Simulation summary

Within DFT (r2SCAN), Al2SiSe [#122] is found to have a lattice contribution to the thermal conductivity along a at 300 K (Boltzmann transport, r2SCAN functional) of 18.38 W/m·K, a lattice thermal conductivity along the b axis at 300 K (BTE, r2SCAN) of 18.38 W/m·K, a c-axis phonon thermal conductivity κph at T = 300 K (Boltzmann transport equation, r²SCAN meta-GGA) of 17.38 W/m·K, a MFP below which phonons contribute 50% of κ_lat at 300 K (r²SCAN, BTE) of 118.8 nm, an average lattice thermal conductivity κL at 300 K without isotope scattering (Boltzmann transport equation, r2SCAN) of 18.89 W/m·K and a relative weight of four-phonon processes in the scattering of heat-conducting phonons at 300 K (r2SCAN Boltzmann transport) of 7.6 %.

Mg2GaPN4 [Pmn21] was studied in DFT (r2SCAN), where its lattice contribution to the thermal conductivity along a at 300 K (Boltzmann transport, r2SCAN functional) equals 46.84 W/m·K, its lattice thermal conductivity along the b axis at 300 K (BTE, r2SCAN) equals 33.10 W/m·K, its c-axis phonon thermal conductivity κph at T = 300 K (Boltzmann transport equation, r²SCAN meta-GGA) equals 50.43 W/m·K, its MFP below which phonons contribute 50% of κ_lat at 300 K (r²SCAN, BTE) equals 218.6 nm, its average lattice thermal conductivity κL at 300 K without isotope scattering (Boltzmann transport equation, r2SCAN) equals 44.89 W/m·K and its relative weight of four-phonon processes in the scattering of heat-conducting phonons at 300 K (r2SCAN Boltzmann transport) equals 1.9 %.

Within DFT (r2SCAN), Ag2In2GeS6 [Cc] is found to have a lattice contribution to the thermal conductivity along a at 300 K (Boltzmann transport, r2SCAN functional) of 0.69 W/m·K, a lattice thermal conductivity along the b axis at 300 K (BTE, r2SCAN) of 0.53 W/m·K, a c-axis phonon thermal conductivity κph at T = 300 K (Boltzmann transport equation, r²SCAN meta-GGA) of 0.78 W/m·K, a MFP below which phonons contribute 50% of κ_lat at 300 K (r²SCAN, BTE) of 49.4 nm, an average lattice thermal conductivity κL at 300 K without isotope scattering (Boltzmann transport equation, r2SCAN) of 0.65 W/m·K and a relative weight of four-phonon processes in the scattering of heat-conducting phonons at 300 K (r2SCAN Boltzmann transport) of 18.6 %.

Within r²SCAN+rVV10, ordered GeSe0.75S0.25 [#2] is found to have a lattice contribution to the thermal conductivity along a at 300 K (Boltzmann transport, r2SCAN functional) of 4.95 W/m·K, a lattice thermal conductivity along the b axis at 300 K (BTE, r2SCAN) of 4.83 W/m·K, a c-axis phonon thermal conductivity κph at T = 300 K (Boltzmann transport equation, r²SCAN meta-GGA) of 2.08 W/m·K, a MFP below which phonons contribute 50% of κ_lat at 300 K (r²SCAN, BTE) of 36.9 nm, an average lattice thermal conductivity κL at 300 K without isotope scattering (Boltzmann transport equation, r2SCAN) of 4.15 W/m·K and a relative weight of four-phonon processes in the scattering of heat-conducting phonons at 300 K (r2SCAN Boltzmann transport) of 9.0 %.

Within DFT (r2SCAN), Cd2GeS4 [#121] is found to have a lattice contribution to the thermal conductivity along a at 300 K (Boltzmann transport, r2SCAN functional) of 3.61 W/m·K, a lattice thermal conductivity along the b axis at 300 K (BTE, r2SCAN) of 3.61 W/m·K, a c-axis phonon thermal conductivity κph at T = 300 K (Boltzmann transport equation, r²SCAN meta-GGA) of 5.46 W/m·K, a MFP below which phonons contribute 50% of κ_lat at 300 K (r²SCAN, BTE) of 85.4 nm, an average lattice thermal conductivity κL at 300 K without isotope scattering (Boltzmann transport equation, r2SCAN) of 4.30 W/m·K and a relative weight of four-phonon processes in the scattering of heat-conducting phonons at 300 K (r2SCAN Boltzmann transport) of 20.7 %.

ilmenite MgSnO3 was studied in DFT (r2SCAN), where its lattice contribution to the thermal conductivity along a at 300 K (Boltzmann transport, r2SCAN functional) equals 14.07 W/m·K, its lattice thermal conductivity along the b axis at 300 K (BTE, r2SCAN) equals 14.07 W/m·K, its c-axis phonon thermal conductivity κph at T = 300 K (Boltzmann transport equation, r²SCAN meta-GGA) equals 13.11 W/m·K, its MFP below which phonons contribute 50% of κ_lat at 300 K (r²SCAN, BTE) equals 93.8 nm, its average lattice thermal conductivity κL at 300 K without isotope scattering (Boltzmann transport equation, r2SCAN) equals 14.08 W/m·K and its relative weight of four-phonon processes in the scattering of heat-conducting phonons at 300 K (r2SCAN Boltzmann transport) equals 3.0 %. When MgSnO3 (phase not stated) is measured, the thermal conductivity is 8.08 W/(m K) (321.7 K, bulk density 5.18 g/cm3, water absorption 0.26%) and the thermal conductivity is 0.0761 W/(cm K) (317.3 K, bulk density 5.18 g/cm3, water absorption 0.26%).

ZnBe3Se4 [#215] was studied in DFT (r2SCAN), where its lattice contribution to the thermal conductivity along a at 300 K (Boltzmann transport, r2SCAN functional) equals 28.82 W/m·K, its lattice thermal conductivity along the b axis at 300 K (BTE, r2SCAN) equals 28.82 W/m·K, its c-axis phonon thermal conductivity κph at T = 300 K (Boltzmann transport equation, r²SCAN meta-GGA) equals 28.82 W/m·K, its MFP below which phonons contribute 50% of κ_lat at 300 K (r²SCAN, BTE) equals 167.4 nm, its average lattice thermal conductivity κL at 300 K without isotope scattering (Boltzmann transport equation, r2SCAN) equals 33.09 W/m·K and its relative weight of four-phonon processes in the scattering of heat-conducting phonons at 300 K (r2SCAN Boltzmann transport) equals 6.0 %.

CaAs2O6 [#193] was studied in DFT (r2SCAN), where its lattice contribution to the thermal conductivity along a at 300 K (Boltzmann transport, r2SCAN functional) equals 23.85 W/m·K, its lattice thermal conductivity along the b axis at 300 K (BTE, r2SCAN) equals 23.85 W/m·K, its c-axis phonon thermal conductivity κph at T = 300 K (Boltzmann transport equation, r²SCAN meta-GGA) equals 8.35 W/m·K, its MFP below which phonons contribute 50% of κ_lat at 300 K (r²SCAN, BTE) equals 51.6 nm, its average lattice thermal conductivity κL at 300 K without isotope scattering (Boltzmann transport equation, r2SCAN) equals 18.81 W/m·K and its relative weight of four-phonon processes in the scattering of heat-conducting phonons at 300 K (r2SCAN Boltzmann transport) equals 3.6 %.

BaSiN2 [Cmce] was studied in DFT (r2SCAN), where its lattice contribution to the thermal conductivity along a at 300 K (Boltzmann transport, r2SCAN functional) equals 10.10 W/m·K, its lattice thermal conductivity along the b axis at 300 K (BTE, r2SCAN) equals 3.86 W/m·K, its c-axis phonon thermal conductivity κph at T = 300 K (Boltzmann transport equation, r²SCAN meta-GGA) equals 9.16 W/m·K, its MFP below which phonons contribute 50% of κ_lat at 300 K (r²SCAN, BTE) equals 31.0 nm, its average lattice thermal conductivity κL at 300 K without isotope scattering (Boltzmann transport equation, r2SCAN) equals 7.76 W/m·K and its relative weight of four-phonon processes in the scattering of heat-conducting phonons at 300 K (r2SCAN Boltzmann transport) equals 5.0 %.

Within DFT (r2SCAN), ordered Mg0.5Cd0.5Se [#115] is found to have a lattice contribution to the thermal conductivity along a at 300 K (Boltzmann transport, r2SCAN functional) of 8.09 W/m·K, a lattice thermal conductivity along the b axis at 300 K (BTE, r2SCAN) of 8.09 W/m·K, a c-axis phonon thermal conductivity κph at T = 300 K (Boltzmann transport equation, r²SCAN meta-GGA) of 6.66 W/m·K, a MFP below which phonons contribute 50% of κ_lat at 300 K (r²SCAN, BTE) of 87.9 nm, an average lattice thermal conductivity κL at 300 K without isotope scattering (Boltzmann transport equation, r2SCAN) of 7.88 W/m·K and a relative weight of four-phonon processes in the scattering of heat-conducting phonons at 300 K (r2SCAN Boltzmann transport) of 19.8 %.

chalcopyrite ZnSnAs2 [I-42d] was studied in r²SCAN+rVV10, where its lattice contribution to the thermal conductivity along a at 300 K (Boltzmann transport, r2SCAN functional) equals 17.66 W/m·K, its lattice thermal conductivity along the b axis at 300 K (BTE, r2SCAN) equals 17.66 W/m·K, its c-axis phonon thermal conductivity κph at T = 300 K (Boltzmann transport equation, r²SCAN meta-GGA) equals 18.68 W/m·K, its MFP below which phonons contribute 50% of κ_lat at 300 K (r²SCAN, BTE) equals 248.3 nm, its average lattice thermal conductivity κL at 300 K without isotope scattering (Boltzmann transport equation, r2SCAN) equals 18.49 W/m·K and its relative weight of four-phonon processes in the scattering of heat-conducting phonons at 300 K (r2SCAN Boltzmann transport) equals 11.7 %. When it is measured, the thermal conductivity is 7.4 W/(m K) (298 K) and the thermal conductivity is 15 W/(m K) (chalcopyrite, 300 K).

Within DFT (r2SCAN), 2H-CuAlO2 [P63/mmc] is found to have a lattice contribution to the thermal conductivity along a at 300 K (Boltzmann transport, r2SCAN functional) of 55.45 W/m·K, a lattice thermal conductivity along the b axis at 300 K (BTE, r2SCAN) of 55.45 W/m·K, a c-axis phonon thermal conductivity κph at T = 300 K (Boltzmann transport equation, r²SCAN meta-GGA) of 78.49 W/m·K, a MFP below which phonons contribute 50% of κ_lat at 300 K (r²SCAN, BTE) of 77.8 nm, an average lattice thermal conductivity κL at 300 K without isotope scattering (Boltzmann transport equation, r2SCAN) of 64.14 W/m·K and a relative weight of four-phonon processes in the scattering of heat-conducting phonons at 300 K (r2SCAN Boltzmann transport) of 7.4 %. In the lab, CuAlO2 (delafossite, R-3m) shows a thermal conductivity of 3.5 W/(m K) (298 K) and a thermal conductivity of 3.5 W/(m K) (298 K, bulk material).

Within DFT (r2SCAN), Al2SiTe [#122] is found to have a lattice contribution to the thermal conductivity along a at 300 K (Boltzmann transport, r2SCAN functional) of 16.28 W/m·K, a lattice thermal conductivity along the b axis at 300 K (BTE, r2SCAN) of 16.28 W/m·K, a c-axis phonon thermal conductivity κph at T = 300 K (Boltzmann transport equation, r²SCAN meta-GGA) of 14.77 W/m·K, a MFP below which phonons contribute 50% of κ_lat at 300 K (r²SCAN, BTE) of 188.4 nm, an average lattice thermal conductivity κL at 300 K without isotope scattering (Boltzmann transport equation, r2SCAN) of 16.59 W/m·K and a relative weight of four-phonon processes in the scattering of heat-conducting phonons at 300 K (r2SCAN Boltzmann transport) of 7.8 %.

Within DFT (r2SCAN), chalcopyrite ZnSnP2 is found to have a lattice contribution to the thermal conductivity along a at 300 K (Boltzmann transport, r2SCAN functional) of 37.85 W/m·K, a lattice thermal conductivity along the b axis at 300 K (BTE, r2SCAN) of 37.85 W/m·K, a c-axis phonon thermal conductivity κph at T = 300 K (Boltzmann transport equation, r²SCAN meta-GGA) of 38.68 W/m·K, a MFP below which phonons contribute 50% of κ_lat at 300 K (r²SCAN, BTE) of 404.9 nm, an average lattice thermal conductivity κL at 300 K without isotope scattering (Boltzmann transport equation, r2SCAN) of 43.50 W/m·K and a relative weight of four-phonon processes in the scattering of heat-conducting phonons at 300 K (r2SCAN Boltzmann transport) of 14.5 %. In the lab, it shows a thermal conductivity of 4.2 W/(m K) (polycrystal, 300 K, flash thermal diffusivity).

Within DFT (r2SCAN), Cd2SnGeN4 [Pmn21] is found to have a lattice contribution to the thermal conductivity along a at 300 K (Boltzmann transport, r2SCAN functional) of 26.88 W/m·K, a lattice thermal conductivity along the b axis at 300 K (BTE, r2SCAN) of 19.78 W/m·K, a c-axis phonon thermal conductivity κph at T = 300 K (Boltzmann transport equation, r²SCAN meta-GGA) of 26.32 W/m·K, a MFP below which phonons contribute 50% of κ_lat at 300 K (r²SCAN, BTE) of 250.4 nm, an average lattice thermal conductivity κL at 300 K without isotope scattering (Boltzmann transport equation, r2SCAN) of 25.84 W/m·K and a relative weight of four-phonon processes in the scattering of heat-conducting phonons at 300 K (r2SCAN Boltzmann transport) of 5.8 %.

Within DFT (r2SCAN), Cu2In2Se3S [C2] is found to have a lattice contribution to the thermal conductivity along a at 300 K (Boltzmann transport, r2SCAN functional) of 6.63 W/m·K, a lattice thermal conductivity along the b axis at 300 K (BTE, r2SCAN) of 6.01 W/m·K, a c-axis phonon thermal conductivity κph at T = 300 K (Boltzmann transport equation, r²SCAN meta-GGA) of 6.33 W/m·K, a MFP below which phonons contribute 50% of κ_lat at 300 K (r²SCAN, BTE) of 265.5 nm, an average lattice thermal conductivity κL at 300 K without isotope scattering (Boltzmann transport equation, r2SCAN) of 6.38 W/m·K and a relative weight of four-phonon processes in the scattering of heat-conducting phonons at 300 K (r2SCAN Boltzmann transport) of 16.9 %.

Within DFT (r2SCAN), RuIr2Te6 [#12] (remark: without scattering by electrons; metallic, and in good metals electrons carry most of the heat; the lattice part leaves out scattering by electrons, so may be too high) is found to have a lattice contribution to the thermal conductivity along a at 300 K (Boltzmann transport, r2SCAN functional) of 10.12 W/m·K, a lattice thermal conductivity along the b axis at 300 K (BTE, r2SCAN) of 24.74 W/m·K, a c-axis phonon thermal conductivity κph at T = 300 K (Boltzmann transport equation, r²SCAN meta-GGA) of 7.87 W/m·K, an average lattice thermal conductivity κL at 300 K without isotope scattering (Boltzmann transport equation, r2SCAN) of 15.10 W/m·K and a phonon thermal conductivity κph in the direction where it is highest, from the Boltzmann equation with r2SCAN at 300 K of 24.74 W/m·K.

Within DFT (r2SCAN), Mg2CoH5 [#129] is found to have a lattice contribution to the thermal conductivity along a at 300 K (Boltzmann transport, r2SCAN functional) of 9.40 W/m·K, a lattice thermal conductivity along the b axis at 300 K (BTE, r2SCAN) of 9.40 W/m·K, a c-axis phonon thermal conductivity κph at T = 300 K (Boltzmann transport equation, r²SCAN meta-GGA) of 7.85 W/m·K, a MFP below which phonons contribute 50% of κ_lat at 300 K (r²SCAN, BTE) of 24.6 nm, an average lattice thermal conductivity κL at 300 K without isotope scattering (Boltzmann transport equation, r2SCAN) of 9.07 W/m·K and a relative weight of four-phonon processes in the scattering of heat-conducting phonons at 300 K (r2SCAN Boltzmann transport) of 15.1 %.

Within DFT (r2SCAN), Ba2YGaTe5 [#36] is found to have a lattice contribution to the thermal conductivity along a at 300 K (Boltzmann transport, r2SCAN functional) of 2.24 W/m·K, a lattice thermal conductivity along the b axis at 300 K (BTE, r2SCAN) of 0.51 W/m·K, a c-axis phonon thermal conductivity κph at T = 300 K (Boltzmann transport equation, r²SCAN meta-GGA) of 0.77 W/m·K, a MFP below which phonons contribute 50% of κ_lat at 300 K (r²SCAN, BTE) of 20.1 nm, an average lattice thermal conductivity κL at 300 K without isotope scattering (Boltzmann transport equation, r2SCAN) of 1.18 W/m·K and a relative weight of four-phonon processes in the scattering of heat-conducting phonons at 300 K (r2SCAN Boltzmann transport) of 8.3 %.

antifluorite K2O was studied in DFT (r2SCAN), where its lattice contribution to the thermal conductivity along a at 300 K (Boltzmann transport, r2SCAN functional) equals 3.88 W/m·K, its lattice thermal conductivity along the b axis at 300 K (BTE, r2SCAN) equals 3.88 W/m·K, its c-axis phonon thermal conductivity κph at T = 300 K (Boltzmann transport equation, r²SCAN meta-GGA) equals 3.88 W/m·K, its MFP below which phonons contribute 50% of κ_lat at 300 K (r²SCAN, BTE) equals 10.2 nm, its average lattice thermal conductivity κL at 300 K without isotope scattering (Boltzmann transport equation, r2SCAN) equals 3.89 W/m·K and its relative weight of four-phonon processes in the scattering of heat-conducting phonons at 300 K (r2SCAN Boltzmann transport) equals 15.6 %.

CuInSiS4 [#82] was studied in DFT (r2SCAN), where its lattice contribution to the thermal conductivity along a at 300 K (Boltzmann transport, r2SCAN functional) equals 6.94 W/m·K, its lattice thermal conductivity along the b axis at 300 K (BTE, r2SCAN) equals 6.94 W/m·K, its c-axis phonon thermal conductivity κph at T = 300 K (Boltzmann transport equation, r²SCAN meta-GGA) equals 9.65 W/m·K, its MFP below which phonons contribute 50% of κ_lat at 300 K (r²SCAN, BTE) equals 158.6 nm, its average lattice thermal conductivity κL at 300 K without isotope scattering (Boltzmann transport equation, r2SCAN) equals 7.89 W/m·K and its relative weight of four-phonon processes in the scattering of heat-conducting phonons at 300 K (r2SCAN Boltzmann transport) equals 15.4 %.

Sm3MnAlS7 [P63] was studied in DFT (r2SCAN) (remark: without scattering by spins), where its lattice contribution to the thermal conductivity along a at 300 K (Boltzmann transport, r2SCAN functional) equals 1.60 W/m·K, its lattice thermal conductivity along the b axis at 300 K (BTE, r2SCAN) equals 1.60 W/m·K, its c-axis phonon thermal conductivity κph at T = 300 K (Boltzmann transport equation, r²SCAN meta-GGA) equals 2.39 W/m·K, its average lattice thermal conductivity κL at 300 K without isotope scattering (Boltzmann transport equation, r2SCAN) equals 1.89 W/m·K and its phonon thermal conductivity κph in the direction where it is highest, from the Boltzmann equation with r2SCAN at 300 K equals 2.39 W/m·K.

Within DFT (r2SCAN), rocksaline MgMoN2 is found to have a lattice contribution to the thermal conductivity along a at 300 K (Boltzmann transport, r2SCAN functional) of 67.25 W/m·K, a lattice thermal conductivity along the b axis at 300 K (BTE, r2SCAN) of 67.25 W/m·K, a c-axis phonon thermal conductivity κph at T = 300 K (Boltzmann transport equation, r²SCAN meta-GGA) of 30.50 W/m·K, a MFP below which phonons contribute 50% of κ_lat at 300 K (r²SCAN, BTE) of 84.1 nm, an average lattice thermal conductivity κL at 300 K without isotope scattering (Boltzmann transport equation, r2SCAN) of 67.14 W/m·K and a relative weight of four-phonon processes in the scattering of heat-conducting phonons at 300 K (r2SCAN Boltzmann transport) of 1.7 %.

InAlO2 [R-3m] was studied in DFT (r2SCAN) (remark: without scattering by electrons; metallic, and in good metals electrons carry most of the heat; the lattice part leaves out scattering by electrons, so may be too high), where its lattice contribution to the thermal conductivity along a at 300 K (Boltzmann transport, r2SCAN functional) equals 42.49 W/m·K, its lattice thermal conductivity along the b axis at 300 K (BTE, r2SCAN) equals 42.49 W/m·K, its c-axis phonon thermal conductivity κph at T = 300 K (Boltzmann transport equation, r²SCAN meta-GGA) equals 24.46 W/m·K, its average lattice thermal conductivity κL at 300 K without isotope scattering (Boltzmann transport equation, r2SCAN) equals 36.55 W/m·K and its phonon thermal conductivity κph in the direction where it is highest, from the Boltzmann equation with r2SCAN at 300 K equals 42.49 W/m·K.

SrZn2O3 [Immm] was studied in DFT (r2SCAN), where its lattice contribution to the thermal conductivity along a at 300 K (Boltzmann transport, r2SCAN functional) equals 4.51 W/m·K, its lattice thermal conductivity along the b axis at 300 K (BTE, r2SCAN) equals 5.00 W/m·K, its c-axis phonon thermal conductivity κph at T = 300 K (Boltzmann transport equation, r²SCAN meta-GGA) equals 4.13 W/m·K, its MFP below which phonons contribute 50% of κ_lat at 300 K (r²SCAN, BTE) equals 15.2 nm, its average lattice thermal conductivity κL at 300 K without isotope scattering (Boltzmann transport equation, r2SCAN) equals 4.57 W/m·K and its relative weight of four-phonon processes in the scattering of heat-conducting phonons at 300 K (r2SCAN Boltzmann transport) equals 10.5 %.

Within DFT (r2SCAN), SrZnSbF [#129] is found to have a lattice contribution to the thermal conductivity along a at 300 K (Boltzmann transport, r2SCAN functional) of 3.16 W/m·K, a lattice thermal conductivity along the b axis at 300 K (BTE, r2SCAN) of 3.16 W/m·K, a c-axis phonon thermal conductivity κph at T = 300 K (Boltzmann transport equation, r²SCAN meta-GGA) of 1.25 W/m·K, a MFP below which phonons contribute 50% of κ_lat at 300 K (r²SCAN, BTE) of 12.4 nm, an average lattice thermal conductivity κL at 300 K without isotope scattering (Boltzmann transport equation, r2SCAN) of 2.53 W/m·K and a relative weight of four-phonon processes in the scattering of heat-conducting phonons at 300 K (r2SCAN Boltzmann transport) of 12.2 %.

Within DFT (r2SCAN), Na2Zn3F8 [C2/m] is found to have a lattice contribution to the thermal conductivity along a at 300 K (Boltzmann transport, r2SCAN functional) of 2.02 W/m·K, a lattice thermal conductivity along the b axis at 300 K (BTE, r2SCAN) of 2.60 W/m·K, a c-axis phonon thermal conductivity κph at T = 300 K (Boltzmann transport equation, r²SCAN meta-GGA) of 3.07 W/m·K, a MFP below which phonons contribute 50% of κ_lat at 300 K (r²SCAN, BTE) of 15.4 nm, an average lattice thermal conductivity κL at 300 K without isotope scattering (Boltzmann transport equation, r2SCAN) of 2.50 W/m·K and a relative weight of four-phonon processes in the scattering of heat-conducting phonons at 300 K (r2SCAN Boltzmann transport) of 11.0 %.

Sc2ZrO5 [#62] was studied in DFT (r2SCAN), where its lattice contribution to the thermal conductivity along a at 300 K (Boltzmann transport, r2SCAN functional) equals 2.32 W/m·K, its lattice thermal conductivity along the b axis at 300 K (BTE, r2SCAN) equals 2.78 W/m·K, its c-axis phonon thermal conductivity κph at T = 300 K (Boltzmann transport equation, r²SCAN meta-GGA) equals 1.80 W/m·K, its MFP below which phonons contribute 50% of κ_lat at 300 K (r²SCAN, BTE) equals 3.1 nm, its average lattice thermal conductivity κL at 300 K without isotope scattering (Boltzmann transport equation, r2SCAN) equals 2.31 W/m·K and its relative weight of four-phonon processes in the scattering of heat-conducting phonons at 300 K (r2SCAN Boltzmann transport) equals 11.6 %.

Within DFT (r2SCAN), Ba2Sc2O5 [Pbam] is found to have a lattice contribution to the thermal conductivity along a at 300 K (Boltzmann transport, r2SCAN functional) of 4.75 W/m·K, a lattice thermal conductivity along the b axis at 300 K (BTE, r2SCAN) of 3.85 W/m·K, a c-axis phonon thermal conductivity κph at T = 300 K (Boltzmann transport equation, r²SCAN meta-GGA) of 3.98 W/m·K, a MFP below which phonons contribute 50% of κ_lat at 300 K (r²SCAN, BTE) of 28.0 nm, an average lattice thermal conductivity κL at 300 K without isotope scattering (Boltzmann transport equation, r2SCAN) of 4.20 W/m·K and a relative weight of four-phonon processes in the scattering of heat-conducting phonons at 300 K (r2SCAN Boltzmann transport) of 5.0 %.

Y2TeSe2 [#71] was studied in DFT (r2SCAN), where its lattice contribution to the thermal conductivity along a at 300 K (Boltzmann transport, r2SCAN functional) equals 6.22 W/m·K, its lattice thermal conductivity along the b axis at 300 K (BTE, r2SCAN) equals 5.87 W/m·K, its c-axis phonon thermal conductivity κph at T = 300 K (Boltzmann transport equation, r²SCAN meta-GGA) equals 3.38 W/m·K, its MFP below which phonons contribute 50% of κ_lat at 300 K (r²SCAN, BTE) equals 24.0 nm, its average lattice thermal conductivity κL at 300 K without isotope scattering (Boltzmann transport equation, r2SCAN) equals 5.22 W/m·K and its relative weight of four-phonon processes in the scattering of heat-conducting phonons at 300 K (r2SCAN Boltzmann transport) equals 16.5 %.

Within r²SCAN+rVV10, wurtzite CdTe [P63mc] is found to have a lattice contribution to the thermal conductivity along a at 300 K (Boltzmann transport, r2SCAN functional) of 3.75 W/m·K, a lattice thermal conductivity along the b axis at 300 K (BTE, r2SCAN) of 3.75 W/m·K, a c-axis phonon thermal conductivity κph at T = 300 K (Boltzmann transport equation, r²SCAN meta-GGA) of 3.99 W/m·K, a MFP below which phonons contribute 50% of κ_lat at 300 K (r²SCAN, BTE) of 83.6 nm, an average lattice thermal conductivity κL at 300 K without isotope scattering (Boltzmann transport equation, r2SCAN) of 3.88 W/m·K and a relative weight of four-phonon processes in the scattering of heat-conducting phonons at 300 K (r2SCAN Boltzmann transport) of 36.7 %. Experiment gives CdTe (F-43m) a thermal conductivity of 7.5 W/(m K) (300 K). Experiment gives CdTe (cubic, F-43m) a thermal conductivity of 6.3 W/(m K) (300 K).

Within DFT (r2SCAN), Li6ZnO4 [#137] is found to have a lattice contribution to the thermal conductivity along a at 300 K (Boltzmann transport, r2SCAN functional) of 5.64 W/m·K, a lattice thermal conductivity along the b axis at 300 K (BTE, r2SCAN) of 5.64 W/m·K, a c-axis phonon thermal conductivity κph at T = 300 K (Boltzmann transport equation, r²SCAN meta-GGA) of 6.22 W/m·K, a MFP below which phonons contribute 50% of κ_lat at 300 K (r²SCAN, BTE) of 29.3 nm, an average lattice thermal conductivity κL at 300 K without isotope scattering (Boltzmann transport equation, r2SCAN) of 5.98 W/m·K and a relative weight of four-phonon processes in the scattering of heat-conducting phonons at 300 K (r2SCAN Boltzmann transport) of 6.6 %.